Calculated properties

As measured, CoPt (P4/mmm) has a volume of 13.34 Å³/atom (diffraction). At the DFT-PBEsol level, L10 CoPt [P4/mmm] shows a cell volume per atom of 12.9 A^3/atom. According to DFT-PBE, K3BiNb2O9 [P4mm, No. 99] (+3.6% biaxial strain in the (001) plane) has a cell volume per atom of 14.7 A^3/atom. At the SevenNet-0+D3(BJ) (machine-learned potential) level, Sn2SSe3 [C2/m, No. 12] (+2% biaxial strain in the (100) plane) shows a cell volume per atom of 24.6 A^3/atom. At the DFT-PBEsol level, ScAlB2N4 [P1, No. 1] (P1 order with 56% unlike pairs) (remark: doubtful: the cells may differ in a second way, such as a distortion that only some of them made, so their differences needn't come from the stated change) shows a cell volume per atom of 10.8 A^3/atom. According to PET-OMAD-S (machine-learned potential), W7Mo [C2/m, No. 12] (+1.2% biaxial strain in the (001) plane) has a cell volume per atom of 15.9 A^3/atom. Experimentally, Ge (Fd-3m) has a volume of 22.64 Å³/atom (298 K, diffraction). According to PET-OMAD-S (machine-learned potential), hexagonal-diamond germanium [P63/mmc, No. 194] has a cell volume per atom of 22.8 A^3/atom. As measured, AgAl (R-3m) has a volume of 17.18 Å³/atom (diffraction). At the EAM (force field) level, AgAl [P-3m1, No. 164] (remark: doubtful: it relaxed to a cell whose proportions differ from the given one's by over 8%) shows a cell volume per atom of 17.0 A^3/atom. Measurements on RbI (Fm-3m) find a volume of 49.21 Å³/atom (diffraction). At the PW91 level, NaCl-type rubidium iodide shows a cell volume per atom of 52.2 A^3/atom. At the DFT-PBEsol level, HfZr2N3 [Immm, No. 71] (-1% biaxial strain in the (100) plane) shows a cell volume per atom of 11.5 A^3/atom. Measurements on GaN (P63mc) find a volume of 11.52 Å³/atom (diffraction). At the DFT-PBE level, zinc-blende GaN [F-43m] shows a cell volume per atom of 11.8 A^3/atom. At the DFT-PBEsol level, CdCrSe2 [R3m] (+2% uniaxial strain along [11-20]) shows a cell volume per atom of 25.7 A^3/atom. In the lab, MnSiN2 (Pna21) shows a volume of 10.83 Å³/atom (diffraction). According to MACE-MPA-0 (machine-learned potential), manganese silicon nitride [Pna21, No. 33] has a cell volume per atom of 11.1 A^3/atom.